DFT results

Li2AuCl3 (space group R-3m) was studied in HSE06, where its theoretical minimum direct energy gap equals 4.79 eV.
In experiments on RbI (rocksalt, Fm-3m), the band gap is 6.1 eV. B2 rubidium iodide was studied in r²SCAN, where its theoretical minimum direct energy gap equals 4.38 eV.
Ti2GeO6 (space group C2/m) was studied in HSE06, where its theoretical minimum direct energy gap equals 3.91 eV, its theoretical density equals 4.65 g/cm³ and its signed distance to the hull of all other phases (positive above) equals 49 meV atom⁻¹.
Li₄Mg₂Ru₂O₉ (space group C2/m) was studied in r²SCAN, where its theoretical minimum direct energy gap equals 1.21 eV.